{"formula": "MnP-type platinum monosilicide", "xc": "PET-MAD-S 1.6 (machine-learned potential)", "ΔEf [eV/atom]": -0.70, "experimental value": "formation enthalpy = -120 kJ/mol, or -0.62 eV/atom (298.15 K)"}
{"formula": "alpha-Sr2VO4", "sg": "I4/mmm", "xc": "DFT (PBEsol)", "ΔEf [eV/atom]": -2.89}
{"formula": "V3InN4", "sg": "Pm-3m", "xc": "DFT (r2SCAN)", "remark": "not the ground state; doubtful", "ΔEf [eV/atom]": -0.63}
{"formula": "Au5Ag3Sn8", "sg": "P-3m1, trigonal", "xc": "DFT (PBE)", "ΔEf [eV/atom]": -0.09}
{"formula": "InAlN2", "sg": "P3m1, trigonal", "case": "P3m1 configuration, 12% heteroatomic pairs", "xc": "PET-OMat-S (machine-learned potential)", "ΔEf [eV/atom]": -0.59}
{"formula": "strontium disilicide", "sg": "R-3m, rhombohedral", "xc": "DFT (PBEsol)", "ΔEf [eV/atom]": -0.35, "experimental value": "SrSi2 (I41/amd): formation enthalpy = -120.9 kJ/mol, or -0.4177 eV/atom (298 K, Knudsen effusion mass spectrometry and weight loss)"}
{"formula": "LaAgOTe", "sg": "P3m1, trigonal", "xc": "r²SCAN+D3(BJ)-ATM", "ΔEf [eV/atom]": -1.65}
{"formula": "Ni2CuSn", "sg": "P-6m2, hexagonal", "xc": "PET-OMat-S (machine-learned potential)", "ΔEf [eV/atom]": 0.11}
{"formula": "W3VS6Se2", "sg": "P3m1, trigonal", "xc": "PBE+D3(BJ)", "ΔEf [eV/atom]": -0.85}
{"formula": "LuYSc2O6", "sg": "R32", "xc": "SCAN", "remark": "doubtful: it includes the strain energy of another functional's geometry", "ΔEf [eV/atom]": -3.80}
{"formula": "Li5Co2Fe5O12", "sg": "C2, monoclinic", "xc": "PBE+U", "ΔEf [eV/atom]": -1.81}
{"formula": "K5Cl4I", "sg": "R-3m, rhombohedral", "xc": "AM05", "remark": "doubtful: it includes the strain energy of another functional's geometry", "ΔEf [eV/atom]": -1.83}